Simulation summary

| Formula | Space group | System | Functional | Remark | Result | measured |
|---|---|---|---|---|---|---|
| tetragonal thallium monosulfide | I4/mcm | on the r2SCAN+rVV10 structure | G₀W₀@r²SCAN | - | calculated band-gap energy 1.37 eV | band gap = 0.9 eV |
| cubic triiron tetraoxide | - | - | RPBE | the same as without the splitting, since it is a metal in RPBE | highest zone-center phonon frequency with LO-TO splitting 581 1/cm | - |
| TbPO4 (terbium(III) phosphate) | I41/amd | - | vdW-DF2 | - | elastic stiffness constant C33 333 GPa; elastic stiffness constant C44 67.5 GPa; elastic stiffness constant C66 16.8 GPa | - |
| Ni2ZrAl | Fm-3m | - | PBE+D3 | - | lattice parameter a 6.059 Å | a = 6.12 Å |
| CaMgSi (calcium magnesium silicide) | Pnma | - | MS2 | - | formation energy from the elements -0.45 eV/atom | - |
| xenotime yttrium(III) phosphate | - | - | rVV10 | - | mean atomic volume 12.3 A^3/atom | volume = 11.94 Å³/atom (diffraction) |
| Bi2Ba3TeO9 | P-3c1 | - | r²SCAN0 | - | calculated band-gap energy 4.06 eV | - |
| In2Te3 | Imm2 | - | revPBE | - | formation energy from the elements -0.34 eV/atom | In2Te3 (F-43m): formation enthalpy = -47.4 kcal/mol (298 K, combustion calorimetry) |
| CeS (cerium monosulfide) | Fm-3m | - | PBE+D3 | - | net magnetization 0.00 μB/atom | - |
| TlTaS3 | Pnma | - | r²SCAN | - | cohesive energy (Ec) 4.74 eV/atom | - |
| Zn3P2S8 | P-4n2 | on the r2SCAN structure | r²SCANh | - | calculated band-gap energy 3.38 eV | band gap = 3.12 eV (optical) |
| SnBaS2 | P21/c | on the r2SCAN+rVV10 structure | HISS | - | calculated smallest direct gap 2.76 eV | band gap = 2.4 eV (monoclinic) |
| ZnBr2 (zinc(II) bromide) | I41/acd | - | vdW-DF-cx | - | formation energy from the elements -0.85 eV/atom | formation enthalpy = -328 kJ/mol (298 K) |
| Ni2B (dinickel boride) | I4/mcm | - | GGA-PBE | - | lattice parameter a 4.976 Å; c 4.269 Å | a = 4.992, c = 4.247 Å |
| In2Li2GeSe6 | Cc | on the r2SCAN+rVV10 structure | G₀W₀@r²SCAN | - | calculated band-gap energy 2.71 eV | optical gap = 2.3 eV (at an unstated temperature) |
| NbS2Cl2 | C2/m | - | r²SCAN+D3 | - | lattice parameter a 6.256 Å; lattice parameter b 11.104 Å; c 6.665 Å; lattice angle β 110.94 degrees | a = 6.278, b = 11.091, c = 6.693 Å (crystal structure determination, on the paper's own axes) |
| hexagonal close-packed osmium | - | on the r2SCAN structure | RPA | - | compression modulus 416 GPa | bulk modulus = 373 GPa (polycrystal, 298 K) |
| Bi7O5F11 | C2 | - | r²SCAN+D3 | - | mean atomic volume 14.7 A^3/atom | volume = 14.85 Å³/atom (293 K, diffraction) |
| wulfenite (lead molybdenum oxide) | - | - | PBE+U | - | highest zone-center phonon frequency with LO-TO splitting 864 1/cm | - |
| BaTe4O9 | C2/c | - | HSEsol | - | high-frequency dielectric constant 3.94 | - |
| kagome-staircase nickel orthovanadate | - | - | GGA-PBEsol | - | local spin moment on Ni 1.42 μ_B | ordered moment = 2.4 μB (single crystal, for Ni, 0.1 K, single-crystal neutron diffraction) |
| cubanite (CuFe2S3) | Pnma | - | revPBE | - | local spin moment on Fe 2.89 μ_B | ordered moment = 3.2 μB (orthorhombic cubanite, single crystal, for Fe, neutron diffraction) |
| ZnCs2Ge3Se8 | P212121 | - | r²SCAN+D4 | - | lattice parameter a 7.604 Å; lattice parameter b 12.717 Å; c 17.727 Å | a = 7.576, b = 12.619, c = 17.654 Å (293 K, diffraction, on the paper's own axes) |
| brucite MDH | - | - | MS2 | - | mean atomic volume 8.0 A^3/atom | volume = 8.15 Å³/atom (diffraction) |
| SnSr2S3F2 | Pnma | - | vdW-DF3-opt2 | - | lattice parameter a 5.921 Å; lattice parameter b 18.905 Å; c 5.905 Å | a = 5.936, b = 18.842, c = 5.949 Å (diffraction, on the paper's own axes) |
| corundum-type Mg4Ta2O9 | P-3c1 | - | GGA-PBE | - | calculated smallest direct gap 4.28 eV | - |
| scheelite lithium gadolinium tetrafluoride | - | - | vdW-DF2 | - | local spin moment on Gd 6.84 μ_B | - |
| lorandite (TlAsS2) | - | - | rVV10 | - | lattice parameter a 6.158 Å; lattice parameter b 11.562 Å; c 12.463 Å; lattice angle β 105.04 degrees | - |
| half-Heusler NiHoSb | - | on the r2SCAN structure | DD-r²SCANH | 4f levels left out | calculated band-gap energy 0.56 eV | band gap = 0.15 eV (thermal activation gap) |
| BaTi5O11 (barium pentatitanate) | P21/c | - | GGA-PBEsol | - | lattice parameter a 7.513 Å; lattice parameter b 14.024 Å; c 9.895 Å; lattice angle β 130.30 degrees | - |
| rhombohedral potassium iodate | - | - | revPBE+D3 | - | static relative permittivity 9.1 | KIO3 (P1): static permittivity = 10 (293 K, at 100 kHz) |
| α-WB | I41/amd | - | vdW-DF-cx | - | elastic stiffness constant C33 603 GPa; elastic stiffness constant C44 230 GPa; elastic stiffness constant C66 263 GPa | - |